With PET-OMat-S (machine-learned potential), we obtain for the point defect Pb_{Sb} in NbGeSb [P4/nmm, no. 129] (1 out of 8) a substitution energy E_sub of 1.03 eV.

With DFT-HSE06, we obtain for the neutral point defect v_{In} (site 2 of 2) in GaInN2 [P3m1, no. 156] (32-site supercell) a calculated width of the largest electronic gap close to E_F of 0.749 eV, a calculated energy separation between the highest filled and lowest empty states of 0.749 eV, a total magnetic moment per cell of 3 μB and a maximum spin magnetic moment on a single atom of 0.558 μB. Experiment gives In0.5Ga0.5N (alloy, wurtzite, P63mc) a band gap of 1.75 eV (film, 295 K, optical absorption).